With SCAN, we obtain for cubic zinc phosphide (Pn3̄m, cubic) an average DOS within approximately ±0.2 eV of the Fermi level of 0.083 states/eV per atom.
Calculations on monoclinic W₂Re₂S₃Te₅ (Pm, monoclinic) with rev-vdW-DF2 yield a mean bond length between the Re site and its 6 nearest neighbours of 2.616 Å.
With r2SCAN, we obtain for cubic Sc₃PbB (Pm3̄m, cubic) (at 6 GPa) an average volume per atom of 19 Å³ per atom. In experiments on Sc3PbB (Pm-3m) at ambient pressure, the volume is 19.75 Å³/atom (diffraction).
Calculations on trigonal B₂NP (P3m1, trigonal) with PET-MAD-S 1.6 (machine-learned potential) yield an average volume per atom of 9 Å³ per atom.
Calculations on hexagonal Y₂OTe₂ (P6̄m2, hexagonal) (+1% uniaxial deformation along [0001]) with PBE yield an average volume per atom of 28 Å³ per atom.
Calculations on antiferrodistortive strontium titanate ((001) biaxial strain, ε∥ = -3%, ε⊥ = 0) with PBE yield a ΔE vs. the undeformed cell of 29.34 meV per atom and a mean in-plane stress (negative in compression) of -13.24 GPa.
Calculations on tetragonal Ba₂VNbO₆ (P4/mmm, tetragonal) (-1.5% uniaxial deformation along [001]) with MS2 yield an average DOS within approximately ±0.2 eV of the Fermi level of 0.238 states/eV per atom and a spin polarisation near the Fermi level of 84.22 %.
Calculations on rhombohedral InAl₄P₅ (R3m, rhombohedral) (+1% uniaxial deformation along [0001]) with PBEsol yield a calculated band gap of 1.0 eV.
With WC, we obtain for Fe3C2Ge (P63/mmc) (on the lattice of Ti3C2Ge) an average DOS within approximately ±0.4 eV of the Fermi level of 0.850 states/eV per atom, a spin polarisation near the Fermi level of -31.74 % and a maximum spin magnetic moment on a single atom of 1.697 Bohr magnetons.
With revPBE, we obtain for cubic barium stannate (Pm3̄m, cubic) a modulus of rigidity (Hill average) of 86.29 GPa, an aggregate Young's modulus Y (VRH) of 207.3 GPa, an elastic tensor component C11 of 233.2 GPa, an elastic tensor component C12 of 57.01 GPa, an elastic tensor component C44 of 85.10 GPa and a νH of 0.201. Experiment gives it a shear modulus of 99.9 GPa (cubic, ceramic, 298 K, about 95% dense), a Young's modulus of 244 GPa (powder, ultrasonic pulse-echo) and a Poisson's ratio of 0.221 (polycrystal, 95% dense, ultrasonic pulse-echo).
Calculations on C15 CaPd₂ (Fd3̄m, cubic) (at 3 GPa) with r2SCAN yield a min. optical phonon freq. at Γ (imag. as negative) of 66.10 cm^-1.
With MACE-MPA-0 (machine-learned potential), we obtain for Ruddlesden-Popper Sr₂HfO₄ (I4/mmm, tetragonal) ((100) in-plane biaxial strain of -0.8%) a ΔE vs. the undeformed cell of 1.782 meV per atom and a mean in-plane stress (negative in compression) of -2.335 GPa.